DFT results

Task: estimate the DFT (PBEsol) result for AlInPAs [P3m1].
Answer: reciprocal of the direction-averaged inverse hole effective mass 0.177 m_0, Hill-averaged shear modulus GH 33.64 GPa, E_VRH 86.74 GPa, elastic tensor component C11 116.2 GPa and elastic tensor component C12 48.45 GPa

Task: estimate the r2SCAN meta-GGA result for Hg₂Zn₂S₃Te [R3m].
Answer: mass density 6.263 g/cm³, average nearest-neighbor distance 2.475 angstrom, lattice parameter a 4.133 angstrom, lattice parameter c 40.64 angstrom and average first-shell bond length around the Zn site 2.495 angstrom

Task: estimate the r2SCAN meta-GGA result for ZrRhPdPt [Pmmm].
Answer: density of states N(E) averaged over approximately EF ± 0.2 eV 0.735 states/eV per atom, mean Fermi speed 3.453 10⁵ m/s, Hill-averaged shear modulus GH 103.5 GPa, E_VRH 268.3 GPa, isotropic Poisson ratio (VRH) 0.296 and isotropic aggregate VP 5.243 km s⁻¹

Q: What does HSE06 hybrid DFT give for Sn₃Cu₅Ni₄ [P3m1] ((11-20) in-plane biaxial strain of +1%)?
A: The mean atomic volume is 13.6 Å^3/atom.

Task: estimate the DFT (PBEsol) result for In₂Ga₃As₂Bi₃ [Imm2] ((001) in-plane biaxial strain of +1.5%).
Answer: theoretical VBM–CBM gap 0.00 eV

Task: estimate the OFR2 result for Ga₃IrNb₂ [R-3m].
Answer: density of states N(E) averaged over approximately EF ± 0.2 eV 0.583 states/eV per atom

Task: estimate the DFT (PBEsol) result for Hf3Zr2TiAu6 [Cmm2].
Answer: mean atomic volume 18.6 Å^3/atom

Q: What does rVV10 give for C2H6N10O2 [P-1] (+1% biaxial strain in the (001) plane)?
A: The mean atomic volume is 8.9 Å^3/atom.
As measured, unstrained C2H6N10O2 (P-1) has a volume of 8.77 Å³/atom (298 K, diffraction).

Task: estimate the r2SCAN meta-GGA result for K3MnCl5 [I4/mcm] (spins ferromagnetic).
Answer: net magnetic moment μ 0.56 μ_B/atom

Q: What does HSE12s give for BiInHf₆ [Pm-3]?
A: The density of states N(E) averaged over approximately EF ± 0.2 eV is 0.903 states/eV per atom.

Task: estimate the TASK result for GaCoFe [P3m1] (using the FeCoAl cell parameters).
Answer: density of states N(E) averaged over approximately EF ± 0.2 eV 0.702 states/eV per atom, degree of spin polarisation around EF -51.79 % and largest single-site spin moment (m_max) 2.853 μ_B

Task: estimate the DFT (PBEsol) result for SnAlFe₆C₂ [Fm-3m].
Answer: bulk modulus K 261 GPa

Q: What does r2SCAN meta-GGA give for InY₃N₂ [P6₃/mmc]?
A: The formation energy per atom is -1.52 eV/atom.

Q: What does r2SCAN meta-GGA give for Fe2CoMn3 [P2/m] (remark: doubtful)?
A: The density of states N(E) averaged over approximately EF ± 0.4 eV is 1.097 states/eV per atom and the largest single-site spin moment (m_max) is 2.609 μ_B.

Q: What does DFT (PBEsol) give for Pt₃Hf₂ [Cmcm]?
A: The density of states N(E) averaged over approximately EF ± 0.2 eV is 0.464 states/eV per atom.

Task: estimate the DFT (PBEsol) result for AgSrTeCl [P4/nmm].
Answer: elastic tensor component C13 29.92 GPa, elastic tensor component C33 49.71 GPa, elastic tensor component C44 1.89 GPa and isotropic Poisson ratio (VRH) 0.408

Q: What does mBEEF give for Sn₂HfSe₆ [R-3] ((0001) in-plane biaxial strain of -1%)?
A: The theoretical VBM–CBM gap is 0.76 eV.

Q: What does PBEsol+DMFT give for quaternary Heusler CoFeCrGe ((001) in-plane biaxial strain of -1.6%)?
A: The max. long-lived d moment (PM state) is 2.152 μ_B and the maximum equal-time d-shell moment is 2.753 μ_B.

Q: What does mTASK give for zinc-blende GaN [F-43m] (+0.8% uniaxial strain along [110])?
A: The reciprocal of the direction-averaged inverse hole effective mass is 0.371 m_0.
Experiment gives unstrained GaN (P63mc) a hole mass of 0.6 m_e (density-of-states).

Task: estimate the PET-OMat-S (machine-learned potential) result for Fe₄Au₂Pt [Cmmm].
Answer: formation energy per atom 0.02 eV/atom

Task: estimate the DFT (PBEsol) result for PtHfCa₄O₈ [P2/m] (-4.5% biaxial (010) strain at constant perpendicular cell length).
Answer: median ħω of optical transitions 7.895 eV, E_strained − E_unstrained 56.51 meV per atom and average in-plane normal stress (+ tensile, − compressive) -17.11 GPa

Q: What does r2SCAN meta-GGA give for Ta₂Lu₃N₅O₂ [I4/mmm]?
A: The mean atomic volume is 13.0 Å^3/atom.

Task: estimate the DFT (PBEsol) result for SrAg6As2 [P4/mmm] (at 3 GPa).
Answer: density of states N(E) averaged over approximately EF ± 0.2 eV 0.343 states/eV per atom

Task: estimate the PBEsol+DMFT result for Ni₂FeV [P4/mmm] ((001) in-plane biaxial strain of -0.5%).
Answer: max. long-lived d moment (PM state) 0.608 μ_B, maximum equal-time d-shell moment 1.882 μ_B and mass enhancement factor 1.666

Q: What does MACE-MPA-0 (machine-learned potential) give for WCrN₂ [Pmm2] ((001) in-plane biaxial strain of -0.8%)?
A: The E_strained − E_unstrained is 2.666 meV per atom and the average in-plane normal stress (+ tensile, − compressive) is -5.972 GPa.

Q: What does DFT (PBEsol) give for Pb₃F₄Br₂ [P-3m1]?
A: The bulk modulus K is 18 GPa.

Q: What does optB86b-vdW+SOC give for ScAuAg [I4mm]?
A: The density of states N(E) averaged over approximately EF ± 0.2 eV is 0.384 states/eV per atom.

Q: What does r2SCAN meta-GGA give for Ni5Ag3 [Fmmm] (-1.2% uniaxial strain along [100])?
A: The lattice parameter a is 5.265 angstrom, the b-axis lattice constant is 7.399 angstrom, the lattice parameter c is 10.71 angstrom, the mass density is 9.824 g/cm³, the average nearest-neighbor distance is 2.535 angstrom and the shortest bond length from Ni to its first coordination sphere is 2.474 angstrom.

Q: What does DFT-LDA give for Cu2Sb-type AlMnGe [P4/nmm]?
A: The net magnetic moment μ is 0.50 μ_B/atom.
In experiments on AlMnGe (P4/nmm), the net moment is 0.567 μB/atom (extrapolated to 0 K, by magnetisation measurements, on a single crystal).

Q: What does r2SCAN meta-GGA give for ZrSiS [P4/nmm] ((110) in-plane biaxial strain of -1%)?
A: The out-of-plane strain ε⊥ for the (110) orientation is 0.447 %.

Q: What does DFT (PBEsol) give for Pd₃Se [Cmcm]?
A: The mean atomic volume is 15.9 Å^3/atom.

Q: What does HSE06+D3 give for C₆H₃Cl₃ [C2/c] ((001) in-plane biaxial strain of -0.8%)?
A: The theoretical min. direct gap is 4.854 eV, the E_strained − E_unstrained is -0.218 meV per atom and the average in-plane normal stress (+ tensile, − compressive) is -0.102 GPa.